Calculated properties

compound  symmetry  system  observed  functional  remark  result
orthorhombic MoB  -  -0.8% isotropic strain within the (001) plane  -  HLE17  -  average DOS within approximately ±0.2 eV of the Fermi level 0.460 states/eV per atom; average band velocity magnitude at EF 5.507 10⁵ m/s
L12 FePt3  Pm-3m, #221  -  volume = 14.42 Å³/atom (diffraction)  EAM (force field)  not the ground state  mean atomic volume 13.9 A^3/atom